DFT results

crystal  symmetry  case  method  remark  result  measured
IrAlO4  P-421m  -  r2SCAN  -  density 7.986 g/cm³; mean distance to the nearest neighbour 1.899 Å  -
Zn<sub>2</sub>Hf<sub>2</sub>GeO<sub>8</sub>  C2/m  -  r2SCAN  -  density 7.360 g/cm³; mean distance to the nearest neighbour 1.956 Å; lattice constant a 11.41 Å; lattice constant b 3.142 Å; lattice constant c 10.02 Å; β of the conventional cell 120.2 °  -
Fe<sub>2</sub>Mn<sub>3</sub>Pd<sub>4</sub>  C2/m  -  PBEsol  not the ground state  density 9.467 g/cm³; mean distance to the nearest neighbour 2.634 Å; lattice constant a 8.339 Å; lattice constant b 3.818 Å; lattice constant c 8.020 Å; β of the conventional cell 105.3 °  -
PuGe<sub>3</sub>  Pm-3m  -  PBEsol  not the ground state  density 10.49 g/cm³; mean distance to the nearest neighbour 2.957 Å; lattice constant a 4.181 Å; mean distance from the Ge site to its 12 nearest neighbours 2.957 Å  density = 10.07 g/cm³ (AuCu3 type, X-ray), a = 4.223 Å (cubic)
Nb4HgAlC2  P-6m2  -  r2SCAN  -  density 8.505 g/cm³; mean distance to the nearest neighbour 2.369 Å; lattice constant a 3.163 Å; lattice constant c 14.04 Å; mean distance from the Hg site to its 12 nearest neighbours 3.095 Å  -
La<sub>2</sub>Mg<sub>5</sub>Si<sub>3</sub>  P4mm  -  r2SCAN  -  density 3.530 g/cm³; mean distance to the nearest neighbour 2.751 Å; lattice constant a 4.371 Å; lattice constant c 11.91 Å; mean distance from the La site to its first shell of neighbours 3.435 Å  -
cubic ZrAl<sub>3</sub>  -  -  PBEsol  -  density 4.233 g/cm³; mean distance to the nearest neighbour 2.880 Å; lattice constant a 4.072 Å; mean distance from the Al site to its 12 nearest neighbours 2.880 Å  a = 4.05 Å (L12 (Cu3Au type), metastable phase); ZrAl3 (I4/mmm): density = 4.098 g/cm³ (X-ray density)
AuAlSTe  I2<sub>1</sub>2<sub>1</sub>2<sub>1</sub>  -  PBEsol  -  density 6.452 g/cm³; mean distance to the nearest neighbour 2.434 Å; lattice constant a 5.855 Å; lattice constant b 5.939 Å; lattice constant c 11.36 Å; mean distance from the Au site to its 4 nearest neighbours 2.612 Å  -
Hf<sub>6</sub>Al<sub>2</sub>PN  C2/m  -  r2SCAN  -  density 10.70 g/cm³; mean distance to the nearest neighbour 2.426 Å; lattice constant a 11.52 Å; lattice constant b 3.438 Å; lattice constant c 9.169 Å; β of the conventional cell 91.51 °  -
LaSn<sub>2</sub>NbO<sub>6</sub>  R-3  -  r2SCAN  -  density 6.131 g/cm³; mean distance to the nearest neighbour 2.101 Å; lattice constant a 6.317 Å; lattice constant c 13.29 Å; mean distance from the Nb site to its 6 nearest neighbours 2.003 Å  -
V6RuCo  Pm-3  +0.5% uniaxial strain along [001]  r2SCAN  -  density 7.474 g/cm³; mean distance to the nearest neighbour 2.394 Å; shortest distance from Co to its first shell of neighbours 2.613 Å; longest distance from Co to its first shell of neighbours 2.626 Å; mean transverse strain -0.121 %  -
Ca<sub>5</sub>Pb<sub>4</sub>Al  P4/mmm  at 0.5 GPa  r2SCAN  -  density 6.144 g/cm³; mean distance to the nearest neighbour 3.322 Å; shortest distance from Al to its first shell of neighbours 3.189 Å; longest distance from Al to its first shell of neighbours 3.189 Å; change in volume -1.272 %  -
Ag<sub>2</sub>CoAu<sub>9</sub>  C2/m  -  PBEsol  -  density 17.20 g/cm³; mean distance to the nearest neighbour 2.812 Å; lattice constant a 13.93 Å; lattice constant b 5.738 Å; lattice constant c 4.943 Å; β of the conventional cell 90.06 °  -
NdIrSb  I4<sub>1</sub>md  at 3 GPa  PBEsol  -  density 11.12 g/cm³; mean distance to the nearest neighbour 2.719 Å; shortest distance from Ir to its first shell of neighbours 2.557 Å; longest distance from Ir to its first shell of neighbours 2.576 Å; change in volume -2.694 %  -
C<sub>14</sub>H<sub>14</sub>I<sub>2</sub>N<sub>2</sub>OZn  P-1  -  HSE06+D3  -  density 2.107 g/cm³; mean distance to the nearest neighbour 1.253 Å; lattice constant a 8.517 Å; lattice constant b 9.509 Å; lattice constant c 10.71 Å; mean distance from the I site to its first shell of neighbours 2.553 Å  -
Au<sub>4</sub>Sn<sub>2</sub>BiSb  F222  -  PBEsol  -  density 12.15 g/cm³; mean distance to the nearest neighbour 2.805 Å  -
Cd2Sn2Sb3P  C2  -  PBEsol  -  density 5.630 g/cm³; mean distance to the nearest neighbour 2.642 Å; lattice constant a 13.96 Å; lattice constant b 6.385 Å; lattice constant c 6.321 Å; β of the conventional cell 116.0 °  -
TiSnTaTe6  P3m1  -  r²SCAN+D3(BJ)  -  density 7.063 g/cm³; mean distance to the nearest neighbour 2.831 Å; lattice constant a 3.869 Å; lattice constant c 20.19 Å; mean distance from the Te site to its 3 nearest neighbours 2.832 Å  -
FeSbP  Pmn2<sub>1</sub>  -  r2SCAN  -  density 7.164 g/cm³; mean distance to the nearest neighbour 2.351 Å; lattice constant a 2.976 Å; lattice constant b 5.348 Å; lattice constant c 6.075 Å; mean distance from the Fe site to its 6 nearest neighbours 2.415 Å  -
CoMnF<sub>6</sub>  R-3  -  r2SCAN  -  density 4.144 g/cm³; mean distance to the nearest neighbour 1.851 Å; lattice constant a 4.886 Å; lattice constant c 13.24 Å; mean distance from the Mn site to its 6 nearest neighbours 1.832 Å  -
Nb<sub>3</sub>PbC  Cmcm  -  r2SCAN  -  density 9.675 g/cm³; mean distance to the nearest neighbour 2.336 Å; lattice constant a 3.320 Å; lattice constant b 12.12 Å; lattice constant c 8.495 Å; mean distance from the Pb site to its 8 nearest neighbours 2.982 Å  -
ErAgSn  P-62m  -  PBEsol  -  density 9.510 g/cm³; mean distance to the nearest neighbour 2.922 Å; mean distance from the Sn site to its 9 nearest neighbours 2.997 Å  -
wilkmanite (Ni<sub>3</sub>Se<sub>4</sub>)  C2/m  -  r2SCAN  -  density 7.021 g/cm³; mean distance to the nearest neighbour 2.412 Å; lattice constant a 12.07 Å; lattice constant b 3.626 Å; lattice constant c 6.147 Å; β of the conventional cell 120.1 °  density = 6.88 g/cm³ (wilkmanite), a = 12.15 Å (powder, diffraction, on the paper's own axes)
In<sub>5</sub>BNAs<sub>5</sub>  Cm  -  r2SCAN  -  density 5.714 g/cm³; mean distance to the nearest neighbour 2.304 Å; lattice constant a 20.64 Å; lattice constant b 4.096 Å; lattice constant c 7.084 Å; β of the conventional cell 109.1 °  -
V<sub>5</sub>CoPb<sub>2</sub>  P-4m2  -  r2SCAN  -  density 9.963 g/cm³; mean distance to the nearest neighbour 2.515 Å; lattice constant a 4.927 Å; lattice constant c 4.998 Å; mean distance from the Pb site to its 12 nearest neighbours 2.773 Å  -
La2Ni3Pd4  Fmmm  -  r2SCAN  -  density 9.526 g/cm³; mean distance to the nearest neighbour 2.683 Å; lattice constant a 5.078 Å; lattice constant b 9.030 Å; lattice constant c 13.37 Å; mean distance from the Ni site to its 8 nearest neighbours 2.604 Å  -
C10H6As4O4  Fmmm  -  r²SCAN+D3(BJ)  -  density 2.315 g/cm³; mean distance to the nearest neighbour 1.272 Å; lattice constant a 6.487 Å; lattice constant b 11.87 Å; lattice constant c 18.25 Å; mean distance from the As site to its first shell of neighbours 1.857 Å  -
CeZnCd  P63/mmc  -  PBEsol  -  density 8.283 g/cm³; mean distance to the nearest neighbour 2.910 Å; lattice constant a 4.848 Å; lattice constant c 6.263 Å; mean distance from the Cd site to its 3 nearest neighbours 2.799 Å  -
Na<sub>2</sub>BaIrO<sub>4</sub>  I-4m2  -  HSE06  -  density 5.839 g/cm³; mean distance to the nearest neighbour 2.168 Å; lattice constant a 5.980 Å; lattice constant c 6.990 Å; mean distance from the Na site to its first shell of neighbours 2.609 Å  -
Ti<sub>2</sub>ZrSeTe<sub>5</sub>  P3m1  -  r²SCAN+D3(BJ)  -  density 6.107 g/cm³; mean distance to the nearest neighbour 2.763 Å; lattice constant a 3.797 Å; mean distance from the Ti site to its 6 nearest neighbours 2.727 Å  -
Cs<sub>2</sub>CaSnO<sub>4</sub>  P2/m  -  r2SCAN  -  density 5.755 g/cm³; mean distance to the nearest neighbour 2.380 Å; lattice constant a 6.049 Å; lattice constant b 3.455 Å; lattice constant c 7.063 Å; β of the conventional cell 107.2 °  -
Pd<sub>5</sub>SnAs<sub>2</sub>  Immm  -  r2SCAN  -  density 9.800 g/cm³; mean distance to the nearest neighbour 2.518 Å; lattice constant a 3.860 Å; lattice constant b 5.825 Å; lattice constant c 12.07 Å; mean distance from the Pd site to its first shell of neighbours 2.810 Å  -